(010)-oriented monoclinic Ge₃SSeTe surface (Cm), 8.0 Å film by PBEsol -> calculated smallest valence-to-conduction band gap at the same k-point 0.957 eV
zinc blende SnC(110) (#216), 3.6 Å film, hydrogen-capped by r2SCAN -> calculated smallest valence-to-conduction band gap at the same k-point 3.699 eV
zinc-blende AlAs (F-43m), (110) surface, 8.1 Å film by vdW-DF-C09 -> calculated smallest valence-to-conduction band gap at the same k-point 1.719 eV [expt.: bulk AlAs (F-43m): smallest direct gap = 3.02 eV (298 K, at zone centre)]
epsilon-GaTe (#187) by r²SCAN+rVV10 -> calculated smallest valence-to-conduction band gap at the same k-point 0.810 eV [expt.: GaTe (P63/mmc): smallest direct gap = 1.45 eV (film, optical transmission)]
galena (PbS) (Fm-3m) by LDA -> calculated smallest valence-to-conduction band gap at the same k-point 0.177 eV [expt.: smallest direct gap = 0.41 eV (rocksalt, 300 K)]
B-Ta2O5 (C2/c), (001) surface, 13.4 Å film by PBEsol -> calculated smallest valence-to-conduction band gap at the same k-point 2.775 eV [expt.: bulk Ta2O5 (Amm2): band gap = 4.0 eV (powder, diffuse reflectance)]
orthorhombic PbF$_{2}$(001) (#19), 8.0 Å film by HSEsol -> calculated smallest valence-to-conduction band gap at the same k-point 5.943 eV [expt.: bulk PbF2 (CaF2 type, Fm-3m): band gap = 5.0 eV (approximate)]
rhombohedral HgZnSeTe(11$\bar{2}$0) (#160), 4.4 Å film by HSE06 -> calculated smallest valence-to-conduction band gap at the same k-point 2.521 eV
6H-ZnS(10$\bar{1}$0), 10.9 Å film by PBEsol -> calculated smallest valence-to-conduction band gap at the same k-point 0.982 eV [expt.: bulk ZnS (6H, P63mc): band gap = 3.84 eV]
tetragonal SnPbS$_{2}$(110) (#123), 11.7 Å film by PBEsol -> calculated smallest valence-to-conduction band gap at the same k-point 0.952 eV
trigonal ordered Sc$_{0.5}$Ga$_{0.5}$N(11$\bar{2}$0) (#156), 6.8 Å film by PBEsol -> calculated smallest valence-to-conduction band gap at the same k-point 2.083 eV
monoclinic CdHgZn$_{2}$S$_{4}$(010) (#8), 9.9 Å film by PBE -> calculated smallest valence-to-conduction band gap at the same k-point 1.917 eV
SnGeO4 (Cmmm) by PBE -> calculated smallest valence-to-conduction band gap at the same k-point 0.999 eV
monoclinic Cu2GeS3 (Cc) by PBEsol (remark: doubtful: the gap is so narrow that the bands may be crossed or inverted) -> calculated smallest valence-to-conduction band gap at the same k-point 0.154 eV [expt.: band gap = 1.59 eV (exciton photoluminescence)]
layered LiNbO$_{2}$(11$\bar{2}$0), 5.7 Å film by HSE06 -> calculated smallest valence-to-conduction band gap at the same k-point 0.669 eV
rhombohedral ordered GaTe$_{0.5}$S$_{0.5}$ (#160) by SCAN -> calculated smallest valence-to-conduction band gap at the same k-point 0.942 eV